DFT results

Task: estimate the PET-MAD-S 1.6 (machine-learned potential) result for In$_{6}$GaAsP$_{2}$Sb$_{4}$ [Cm].
Answer: volume 30.2 Å³/atom

Q: What does r²SCAN+D3(BJ) give for Zr4S2Se5Te [P3m1]?
A: The volume is 25.4 Å³/atom.

Q: What does r2SCAN meta-GGA give for NaH$_{2}$PO$_{4}$ (sodium dihydrogen orthophosphate) [Fdd2]?
A: The volume is 9.7 Å³/atom.
Experiment gives NaH2PO4 (P21/c) a volume of 10.51 Å³/atom (diffraction).

Q: What does HSEsol give for Ba$_{3}$Sr$_{3}$Ir$_{3}$Al$_{2}$Ga [Cm] (-0.8% uniaxial strain along [010])?
A: The volume is 34.0 Å³/atom.